Calculated properties

With HSE06, we obtain for CdP₂Sn chalcopyrite a calculated bandgap of 1.17 eV. When it is measured, the band gap is 1.17 eV (chalcopyrite).
Calculations on Al2VSe4 (space group P-3m1) with HSE06 yield a calculated bandgap of 1.66 eV.
Calculations on PZr₃ (space group Cmcm) with r2SCAN yield a calculated bandgap of 0.00 eV.
Calculations on C₂FeLi₂O₆ (space group P2₁/c) with HSE06 yield a calculated bandgap of 4.25 eV.
Calculations on B₂BaO₆Zr (space group R-3c) with evGW0 yield a calculated bandgap of 7.66 eV.
Calculations on Bi₂MgTe₄ (space group R-3m) with HSE06 yield a calculated bandgap of 1.18 eV.
With HSE06, we obtain for NaSi (space group C2/c) a calculated bandgap of 1.64 eV.
Calculations on zabuyelite (Li2CO3) (space group C2/c) with HSE06 yield a calculated bandgap of 7.20 eV. When Li2CO3 (C2/c) is measured, the optical gap is 7.5 eV (roughly, between 7.1 and 7.6 eV by the onset's assumed shape, at 295 K, by reflection electron energy loss spectroscopy).
With HSE06, we obtain for GeIn₂MgN₄ (space group I-42m) a calculated bandgap of 1.95 eV.
Calculations on O₄VZn₂ (space group Imma) with r²SCAN+rVV10 yield a calculated bandgap of 0.75 eV.
With r2SCAN, we obtain for CaP₄Sr₂ (space group Fdd2) a calculated bandgap of 1.15 eV.
Calculations on CaMn₄ScSi₄ (space group P4/mmm) with r2SCAN yield a calculated bandgap of 0.00 eV.
With r²SCAN+rVV10, we obtain for Ho3ScO6 (space group Ia-3) (remark: 4f levels left out) a calculated bandgap of 4.30 eV.
With HSE06, we obtain for chalcopyrite AgGaS2 (space group I-42d) a calculated bandgap of 2.29 eV. In the lab, AgGaS2 (I-42d) shows a band gap of 2.73 eV (chalcopyrite, 300 K).
With HSE06, we obtain for CuO₆SeSr₂ (space group C2/m) a calculated bandgap of 2.37 eV.
Calculations on Al₃Mn (space group P4₂/mnm) with r2SCAN yield a calculated bandgap of 0.00 eV. As measured, Al3Mn (phase not stated) has a band gap of 0 eV (metallic, no gap).
With HSE06, we obtain for KCu2S3 (space group Cmcm) a calculated bandgap of 0.00 eV.
Calculations on Ruddlesden-Popper Ba₃S₇Zr₂ (space group I4/mmm) with HSE06 yield a calculated bandgap of 1.24 eV. Measurements on Ba3S7Zr2 (P42/mnm) find a band gap of 1.28 eV (single crystal, 295 K, photoluminescence peak).
With HSE06, we obtain for AgCu₃Se₃ (space group R-3) a calculated bandgap of 0.00 eV.
With r²SCAN0, we obtain for alpha-BaHfO₈P₂ a calculated bandgap of 7.98 eV.
With HSE06, we obtain for Cl₃F₆HOPSb (space group Pnma) a calculated bandgap of 6.70 eV.
With HSE06, we obtain for mitscherlichite (K₂CuCl₄·2H₂O) a calculated bandgap of 3.36 eV.
With GW (G0W0@HSE06), we obtain for O₃SZn₄ (space group I-42m) a calculated bandgap of 3.09 eV.
Calculations on BaKP (space group F-43m) with r2SCAN yield a calculated bandgap of 1.48 eV.
Calculations on Ba₃Ca₂N₆Si₂ (space group C2/c) with HSE06 yield a calculated bandgap of 2.63 eV.
With HSE06, we obtain for Li₂O₃Ru (space group C2/m) a calculated bandgap of 1.38 eV. Experimentally, Li2O3Ru (monoclinic dimerized honeycomb (valence bond crystal), P21/m) has a band gap of 0.11 eV (single crystal, 300 K, infrared reflectance with Tauc-Lorentz fit).
With HSE06, we obtain for CdI2-type Se₂Zr a calculated bandgap of 0.76 eV. As measured, it has an optical gap of 1.2 eV (C6 (CdI2 type), 298 K).
Calculations on KAlTe2 (space group I4/mcm) with HSE06 yield a calculated bandgap of 2.43 eV.
Calculations on P₂Se₆Zr (space group R3) with HSE06 yield a calculated bandgap of 2.44 eV.
Calculations on CdIn2SiAs4 (space group I-42m) with r2SCAN yield a calculated bandgap of 0.60 eV.
With HSE06, we obtain for Mg4Te3S (space group Pmm2) a calculated bandgap of 2.64 eV.
With r2SCAN, we obtain for Al₃SiSr₂ (space group Pmm2) a calculated bandgap of 0.00 eV.